First-principles data

Compound	Symmetry	Case	Method	Remark	Result	experiment
Ta2NbWO6	R3	-	DFT (PBEsol)	-	cell volume per atom 11.1 Å³ per atom	-
post-perovskite magnesium metasilicate	-	-	HSE06+D3(BJ)	-	calculated lowest direct bandgap 7.187 eV	MgSiO3 (enstatite, Pbca): band gap = 8.8 eV (300 K, normal-incidence specular reflectance)
SrAl2S4 (strontium thioaluminate)	I422	-	PBEsol+SOC	without LO-TO splitting	highest phonon wavenumber at q = 0 (without LO–TO splitting) 506 cm⁻¹	-
Mg3AsCl3	Pm-3m	-	PET-OMAD-S (machine-learned potential)	-	ΔHf -1.40 eV/atom	-
Ti4Nb3	R-3m	-	SCAN	-	cell volume per atom 17.3 Å³ per atom	-
VCrSe4	P2/m	-	HSE06 hybrid DFT	-	magnetization M 0.57 μB/atom	-
ScAuO2	R-3m	-	SCAN	-	ΔHf -2.49 eV/atom	-
Li2PbGeS3Se	Cm	-	HSE06 hybrid DFT	-	ΔHf -0.88 eV/atom	-
Zr3N4 (zirconium(IV) nitride)	R-3m	-	evGW0@r2SCAN	-	calculated lowest direct bandgap 1.713 eV	Zr3N4 (cubic Th3P4 type, I-43d): band gap = 1.6 eV (direct; spectroscopy combined with theory, soft X-ray spectroscopy)
CaCu3B2	P6/mmm	-	SevenNet-l3i5 (machine-learned potential)	-	lowest ω_opt(Γ) (< 0 if imaginary) 139.9 cm⁻¹	-
Ga2AlP2Sb	Imm2	-	PBEsol+D3(BJ)	-	calculated lowest direct bandgap 0.789 eV	-
AuIn3As2Te2	P-4m2	at 6 GPa	r2SCAN meta-GGA	-	cell volume per atom 28.2 Å³ per atom	-
BAlIn2N3P	Amm2	-	AM05	doubtful: the gap is so narrow that the bands may be inverted	hole conductivity effective mass (directional harmonic mean) 0.485 mₑ	-
β-vanadium pentoxide	-	-	rVV10	-	cell volume per atom 11.6 Å³ per atom	V2O5 (Pmmn): volume = 12.80 Å³/atom (292 K, diffraction)
B19 MoRh	Pmma	under uniaxial strain of -1.2% in the [010] direction	HISS	-	lowest ω_opt(Γ) (< 0 if imaginary) -110.2 cm⁻¹	-
ordered ZnSe0.75Te0.25	Pmm2	-	HSE06 hybrid DFT	-	calculated lowest direct bandgap 2.018 eV	-